{"compound": "rhombohedral titanium trifluoride", "space_group": "R-3c, No. 167", "method": "MS2", "computed energy gap [eV]": 0.52}
{"compound": "KInSe2", "space_group": "C2/c, No. 15", "system": "geometry: r2SCAN-rVV10", "expt.": "KInSe2 (C2/c): band gap = 2.71 eV (film, UV/visible spectroscopy)", "method": "B3LYP", "computed energy gap [eV]": 2.81}
{"compound": "In6S7 (hexaindium heptasulfide)", "space_group": "P21/m, No. 11", "expt.": "band gap = 0.64 eV (single crystal, electrical conductivity and Hall coefficient against temperature)", "method": "HSE06", "computed energy gap [eV]": 0.92}
{"compound": "wurtzite ZnO", "space_group": "P63mc", "system": "on the r2SCAN structure", "expt.": "band gap = 3.37 eV (300 K)", "method": "r²SCANh", "computed energy gap [eV]": 2.14}
{"compound": "SrCu2O2", "space_group": "I41/amd, No. 141", "system": "structure relaxed at the r²SCAN level", "expt.": "band gap = 3.3 eV (tetragonal, direct)", "method": "HISS", "computed energy gap [eV]": 3.76}
{"compound": "C-type dysprosium oxide", "system": "structure relaxed at the r²SCAN level", "expt.": "band gap = 4.9 eV", "method": "G₀W₀@r²SCAN", "remark": "4f levels left out", "computed energy gap [eV]": 6.07}
{"compound": "rutile titanium dioxide", "space_group": "P42/mnm, No. 136", "system": "structure relaxed at the r²SCAN level", "expt.": "band gap = 3.03 eV (rutile)", "method": "PBE0", "computed energy gap [eV]": 4.14}
{"compound": "HgIn2Te4", "space_group": "I-42m", "system": "on the r2SCAN+rVV10 structure", "expt.": "band gap = 0.9 eV (defect stannite, single crystal, 300 K, direct, E perpendicular to c, electroreflectance)", "method": "HSE06, changed by as much as spin-orbit coupling changes the semilocal one", "computed energy gap [eV]": 0.94}
{"compound": "KSbSe2", "space_group": "P-1", "system": "on the r2SCAN+rVV10 structure", "method": "G₀W₀@r²SCAN, plus r²SCAN's shift by spin-orbit coupling", "computed energy gap [eV]": 2.41}
{"compound": "La2O2Te (lanthanum oxytelluride)", "space_group": "I4/mmm, No. 139", "method": "PBEsol", "computed energy gap [eV]": 2.01}
{"compound": "Cs2MgSn3Se8", "space_group": "P212121, No. 19", "expt.": "band gap = 1.92 eV (orthorhombic)", "method": "vdW-DF3-opt2", "computed energy gap [eV]": 1.00}
{"compound": "chalcopyrite silver aluminum selenide", "system": "structure relaxed at the r²SCAN level", "expt.": "band gap = 2.55 eV (chalcopyrite)", "method": "DD-r²SCANH with spin-orbit coupling", "computed energy gap [eV]": 2.72}
{"compound": "BiCuOSe (bismuth copper oxyselenide)", "space_group": "P4/nmm, No. 129", "expt.": "band gap = 0.8 eV (ZrSiCuAs type, indirect)", "method": "MS2", "computed energy gap [eV]": 0.43}
{"compound": "rock-salt calcium telluride", "space_group": "Fm-3m, No. 225", "system": "geometry: r2SCAN-rVV10", "expt.": "optical gap = 4.1 eV", "method": "G₀W₀@PBE", "computed energy gap [eV]": 2.98}
{"compound": "TaCl3 (tantalum trichloride)", "space_group": "C2/m, No. 12", "method": "r²SCAN+rVV10, corrected for spin-orbit coupling", "computed energy gap [eV]": 0.54}
{"compound": "InGaO3 II", "expt.": "InGaO3 (β-Ga2O3 type, C2/m): band gap = 3.3 eV (approximate)", "method": "PBE0", "computed energy gap [eV]": 4.02}
{"compound": "CsYCdSe3", "space_group": "Cmcm", "system": "on the r2SCAN+rVV10 structure", "expt.": "optical gap = 2.54 eV (for light along the 11.1 Å axis, at an unstated temperature, by optical absorption, on a single crystal)", "method": "HSE06 with spin-orbit coupling", "computed energy gap [eV]": 3.02}
{"compound": "LiInS2", "space_group": "Pna21", "system": "on the r2SCAN structure", "expt.": "band gap = 3.56 eV (298 K)", "method": "r²SCAN0", "computed energy gap [eV]": 4.27}
{"compound": "olivine-type Tm2ZnS4", "expt.": "band gap = 3.6 eV (olivine type)", "method": "RPBE", "remark": "4f levels left out", "computed energy gap [eV]": 2.55}
{"compound": "Na2Ta4O11", "space_group": "R-3c", "system": "on the r2SCAN structure", "expt.": "band gap = 4.3 eV (powder)", "method": "HSE06 with spin-orbit coupling", "computed energy gap [eV]": 4.91}
{"compound": "FeGa3", "space_group": "P42/mnm", "method": "HSE06+D3", "computed energy gap [eV]": 0.84}
{"compound": "tetragonal CsAuCl3 perovskite", "space_group": "I4/mmm", "system": "on the r2SCAN+rVV10 structure", "method": "G₀W₀@PBE", "computed energy gap [eV]": 1.11}
{"compound": "orthorhombic gadolinium aluminate", "expt.": "optical gap = 7.08 eV (host exciton energy)", "method": "HSE06", "computed energy gap [eV]": 6.92}
{"compound": "NbS2Cl2", "space_group": "C2/m, No. 12", "expt.": "band gap = 1.89 eV (single crystal, 298 K, indirect, optical absorption)", "method": "PBE0", "remark": "it relaxed far from the starting structure", "computed energy gap [eV]": 3.42}